First-principles data

When MgGa2S4 [C2/c] is calculated with r²SCAN+rVV10, the mean atomic volume is 20.7 Å³ per atom. In experiments on it, the volume is 20.81 Å³/atom (diffraction).